ZrNi6Si6 (No. 191) was studied in r2SCAN, where its density equals 6.458 g cm⁻³, its ⟨d_NN⟩ equals 2.368 Å, its unit-cell parameter a equals 4.914 Å, its lattice constant c equals 7.524 Å and its average nearest-neighbor distance at the 10-coordinate Ni site equals 2.436 Å. Within PBE, Ba2LaSbO6 (No. 225) is found to have a density of 6.279 g cm⁻³, a ⟨d_NN⟩ of 2.267 Å, a unit-cell parameter a of 8.741 Å and an average nearest-neighbor distance at the 6-coordinate La site of 2.352 Å. Within PBE+D3(BJ), ordered In0.125Ga0.625Al0.25Te (No. 156) is found to have a density of 5.207 g cm⁻³, a ⟨d_NN⟩ of 2.602 Å, a unit-cell parameter a of 4.101 Å, a lattice constant c of 33.68 Å and an average nearest-neighbor distance at the 3-coordinate Te site of 2.703 Å. In3AlNAs3 (No. 156) was studied in PBEsol, where its density equals 5.426 g cm⁻³, its ⟨d_NN⟩ equals 2.356 Å, its unit-cell parameter a equals 4.035 Å, its lattice constant c equals 13.24 Å and its average nearest-neighbor distance at the 4-coordinate N site equals 2.255 Å. Within rev-vdW-DF2, Mo3Se4Te2 (No. 164) is found to have a density of 7.192 g cm⁻³, a ⟨d_NN⟩ of 2.618 Å, a unit-cell parameter a of 3.378 Å, a lattice constant c of 20.07 Å and an average nearest-neighbor distance at the 6-coordinate Mo site of 2.618 Å. CaPb3 (No. 221) was studied in PBEsol, where its density equals 9.538 g cm⁻³, its ⟨d_NN⟩ equals 3.441 Å, its unit-cell parameter a equals 4.866 Å and its average nearest-neighbor distance at the 12-coordinate Ca site equals 3.441 Å. When it is measured, a = 4.901 Å (ordered Cu3Au type). BaSnHf2O6 (No. 123) was studied in r2SCAN, where its density equals 8.324 g cm⁻³, its ⟨d_NN⟩ equals 2.232 Å, its unit-cell parameter a equals 4.136 Å, its lattice constant c equals 8.267 Å and its average nearest-neighbor distance at the 12-coordinate Sn site equals 2.914 Å. Within PBEsol, IrCu (Pm-3m) is found to have a density of 16.70 g cm⁻³, a ⟨d_NN⟩ of 2.547 Å, a unit-cell parameter a of 2.941 Å and a minimum pair distance r_min around Ir sites of 2.547 Å. rock-salt CdTe (Fm-3m) (-4.5% biaxial strain in the (001) plane) was studied in r2SCAN, where its density equals 7.439 g cm⁻³, its ⟨d_NN⟩ equals 2.905 Å, its minimum distance from Te to its nearest neighbors equals 2.905 Å, its longest Te bond length in the first coordination shell equals 3.174 Å and its ε_zz (z normal to the (001) plane) equals 4.322 %. In the lab, unstrained CdTe (sphalerite, F-43m) shows a density of 5867 kg/m³. Within r2SCAN, LaAu2 (No. 74) is found to have a density of 12.21 g cm⁻³, a ⟨d_NN⟩ of 2.931 Å, a unit-cell parameter a of 4.734 Å, a b-axis lattice constant of 7.383 Å, a lattice constant c of 8.292 Å and an average nearest-neighbor distance at the 4-coordinate Au site of 2.887 Å. In4Ga2N3As3 (No. 8) was studied in PBEsol, where its density equals 6.178 g cm⁻³, its ⟨d_NN⟩ equals 2.238 Å, its unit-cell parameter a equals 17.07 Å, its b-axis lattice constant equals 3.862 Å, its lattice constant c equals 7.220 Å and its lattice angle β of the conventional cell equals 102.2 degrees. Within r2SCAN, W2CoPt (No. 25) is found to have a density of 18.16 g cm⁻³, a ⟨d_NN⟩ of 2.683 Å, a unit-cell parameter a of 2.703 Å, a b-axis lattice constant of 4.370 Å, a lattice constant c of 4.812 Å and an average nearest-neighbor distance at the 12-coordinate Co site of 2.712 Å. Within PBE, InGaAsSb (Pmm2) is found to have a density of 5.303 g cm⁻³, a ⟨d_NN⟩ of 2.627 Å, a unit-cell parameter a of 4.360 Å, a b-axis lattice constant of 4.393 Å, a lattice constant c of 6.232 Å and an average nearest-neighbor distance at the 4-coordinate Ga site of 2.624 Å. CdO (No. 136) was studied in PBE+D3(BJ), where its density equals 6.142 g cm⁻³, its ⟨d_NN⟩ equals 2.178 Å, its unit-cell parameter a equals 6.136 Å, its lattice constant c equals 3.688 Å and its minimum pair distance r_min around Cd sites equals 2.178 Å. Experiment gives CdO (rock-salt, Fm-3m) a density of 8.15 g/cm³. LiLa4AuO8 (Cmmm) was studied in LDA, where its density equals 7.955 g cm⁻³, its ⟨d_NN⟩ equals 2.085 Å, its unit-cell parameter a equals 5.307 Å, its b-axis lattice constant equals 13.15 Å, its lattice constant c equals 5.308 Å and its average nearest-neighbor distance at the 4-coordinate Au site equals 1.934 Å. When it is measured, a = 5.762, b = 12.466, c = 5.768 Å (diffraction, on the paper's own axes). Within r2SCAN, Pd3Co (No. 15) is found to have a density of 10.98 g cm⁻³, a ⟨d_NN⟩ of 2.664 Å, a unit-cell parameter a of 9.466 Å, a b-axis lattice constant of 5.435 Å, a lattice constant c of 4.747 Å and a lattice angle β of the conventional cell of 110.5 degrees. Within PBEsol, AlSc2N3 (No. 164) is found to have a density of 4.296 g cm⁻³, a ⟨d_NN⟩ of 2.155 Å, a unit-cell parameter a of 3.078 Å, a lattice constant c of 7.485 Å and an average nearest-neighbor distance at the 6-coordinate Al site of 2.103 Å. Be (P42/mnm) was studied in r2SCAN, where its density equals 1.868 g cm⁻³, its ⟨d_NN⟩ equals 2.157 Å, its unit-cell parameter a equals 3.745 Å, its lattice constant c equals 2.285 Å and its minimum pair distance r_min around Be sites equals 2.157 Å. When Be (30-layer polytype, P63/mmc) is measured, the density is 1.85 g/cm³ (polycrystal, grade O-30H, contains minor BeO). Within PBEsol, FeLa2BiO6 (R-3) is found to have a density of 7.434 g cm⁻³, a ⟨d_NN⟩ of 2.124 Å, a unit-cell parameter a of 5.984 Å, a lattice constant c of 13.80 Å and an average nearest-neighbor distance at the 6-coordinate Fe site of 2.026 Å. beta-tin Si (No. 141) was studied in PBE, where its density equals 3.025 g cm⁻³, its ⟨d_NN⟩ equals 2.493 Å, its unit-cell parameter a equals 4.803 Å, its lattice constant c equals 2.673 Å and its minimum pair distance r_min around Si sites equals 2.493 Å. Experimentally, Si (amorphous) has a density of 2.3 g/cm³ (298 K). Within PBE, BaPbSn2O6 (No. 125) is found to have a density of 7.830 g cm⁻³, a ⟨d_NN⟩ of 2.218 Å, a unit-cell parameter a of 5.852 Å and a lattice constant c of 8.397 Å. ScAlGa2O6 (No. 8) was studied in r2SCAN, where its density equals 4.937 g cm⁻³, its ⟨d_NN⟩ equals 1.890 Å, its unit-cell parameter a equals 11.19 Å, its b-axis lattice constant equals 3.017 Å, its lattice constant c equals 6.377 Å and its lattice angle β of the conventional cell equals 106.1 degrees. Within PBEsol, Ge2Bi2Se2Te3 (No. 8) is found to have a density of 6.960 g cm⁻³, a ⟨d_NN⟩ of 2.763 Å, a unit-cell parameter a of 13.26 Å, a b-axis lattice constant of 5.933 Å, a lattice constant c of 9.402 Å and a lattice angle β of the conventional cell of 134.6 degrees. YGa2Al3N6 (No. 8) was studied in PBEsol, where its density equals 4.631 g cm⁻³, its ⟨d_NN⟩ equals 1.921 Å, its unit-cell parameter a equals 5.656 Å, its b-axis lattice constant equals 9.776 Å, its lattice constant c equals 5.102 Å and its lattice angle β of the conventional cell equals 90.10 degrees. Within PBE, ordered Ba0.5Ca0.5HfO3 (No. 123) is found to have a density of 7.341 g cm⁻³, a ⟨d_NN⟩ of 2.230 Å, a unit-cell parameter a of 4.147 Å, a lattice constant c of 8.292 Å and an average nearest-neighbor distance at the 12-coordinate Ca site of 2.893 Å. BaZnOSe (No. 6) was studied in PBE, where its density equals 5.336 g cm⁻³, its ⟨d_NN⟩ equals 2.270 Å, its unit-cell parameter a equals 7.222 Å, its b-axis lattice constant equals 3.843 Å, its lattice constant c equals 13.37 Å and its lattice angle β of the conventional cell equals 92.91 degrees. CaAu2O4 (I41/a) was studied in r2SCAN, where its density equals 9.046 g cm⁻³, its ⟨d_NN⟩ equals 2.077 Å, its unit-cell parameter a equals 6.021 Å, its lattice constant c equals 10.09 Å and its average nearest-neighbor distance at the 8-coordinate Ca site equals 2.505 Å. Experiment gives it a = 5.987, c = 10.043 Å (diffraction). Within PBE, BaMnAsBi (No. 139) is found to have a density of 6.839 g cm⁻³, a ⟨d_NN⟩ of 2.962 Å, a unit-cell parameter a of 4.436 Å, a lattice constant c of 23.50 Å and an average nearest-neighbor distance at the 4-coordinate As site of 2.587 Å. La5N4As (No. 12) was studied in PBEsol, where its density equals 6.731 g cm⁻³, its ⟨d_NN⟩ equals 2.565 Å, its unit-cell parameter a equals 12.49 Å, its b-axis lattice constant equals 3.755 Å, its lattice constant c equals 9.871 Å and its lattice angle β of the conventional cell equals 118.4 degrees. Within PBE, Cd3NSb (No. 47) is found to have a density of 7.058 g cm⁻³, a ⟨d_NN⟩ of 2.474 Å, a unit-cell parameter a of 3.408 Å, a b-axis lattice constant of 4.637 Å, a lattice constant c of 7.042 Å and an average nearest-neighbor distance at the 6-coordinate N site of 2.360 Å. Re3MoO12 (Im-3m) was studied in LDA, where its density equals 6.641 g cm⁻³, its ⟨d_NN⟩ equals 1.872 Å, its unit-cell parameter a equals 7.509 Å and its d_avg (Re site to first-shell neighbours) equals 1.873 Å. LaSi2 (P4332) was studied in PBE, where its density equals 4.851 g cm⁻³, its ⟨d_NN⟩ equals 2.640 Å, its unit-cell parameter a equals 6.440 Å and its average nearest-neighbor distance at the 8-coordinate La site equals 3.231 Å. As measured, LaSi2 (tetragonal, ThSi2 type, I41/amd) has a density of 5 g/cm³.